DFT results

At the GGA-PBEsol level, ordered Ta0.25Nb0.75N (P-6m2, No. 187) shows a lattice constant a of 2.955 Å, a c-axis length of 11.04 Å, a density ρ of 10.26 g/cm^3, an avg. NN distance r_NN of 2.191 Å, a minimum first-shell coordination distance d_min of N of 2.190 Å and a longest center-to-vertex distance in the N coordination polyhedron of 2.202 Å.
According to GGA-PBE, Fe2Pt3Pd3 (P4mm, No. 99) (-2.25% (001) biaxial strain, out-of-plane dimension fixed) has a density of electronic states g(E) within roughly 0.2 eV on either side of the Fermi level of 1.030 states/eV per atom, a near-E_F spin polarization of -40.02 %, a max. atomic spin moment m_s of 3.222 Bohr magnetons, a strain energy E_s of 21.97 meV per atom and an average in-plane stress (tensile positive) of -11.07 GPa.
According to GGA-PBEsol, K2TiAs2 (Ibam, No. 72) (remark: doubtful: it includes the strain energy of another functional's geometry) has a ΔE_f of -0.6 eV atom⁻¹.
According to MS2, rhombohedral Bi (R-3m, No. 166) has a volume per atom of 34 Å3/atom. In experiments on it, the volume is 35.39 Å³/atom (diffraction).
According to HSE06@PBE, W2Mo2S5Se3 (Pm) (+1.2% uniaxial strain along [100]) has a calculated bandgap of 1.2 eV.
According to GGA-PBE, R8 Si (+0.5% strain applied along the [0001] axis) has a lowest optical phonon frequency at Γ (imaginary shown as negative) of 130.0 cm^-1.
According to DFT-LDA, ZrTe2 (P-3m1, No. 164) (remark: without LO-TO splitting) has an ω_max(Γ) of 224 cm^-1.
At the GGA-PBEsol level, ordered Ba0.25Ca0.75O (C2/m, No. 12) shows a hole eff. mass (directional harmonic avg.) of 0.916 m₀.
According to GGA-PBE, ordered ZrGe0.5Si1.5 (C2, No. 5) has a density of electronic states g(E) within roughly 0.2 eV on either side of the Fermi level of 0.330 states/eV per atom.
According to r2SCAN meta-GGA, Co4NiGe (P-6m2, No. 187) (under an applied pressure of 7.5 GPa) has a calculated bandgap of 0.0 eV.
According to Tersoff (force field), 4H-SiC (P63mc) (+4.5% biaxial strain in the (0001) plane) has a strain energy E_s of 70.44 meV per atom and an average in-plane stress (tensile positive) of 22.22 GPa.
According to rev-vdW-DF2, SnZn3O4 (P4/mmm, No. 123) has a density of electronic states g(E) within roughly 0.2 eV on either side of the Fermi level of 0.093 states/eV per atom.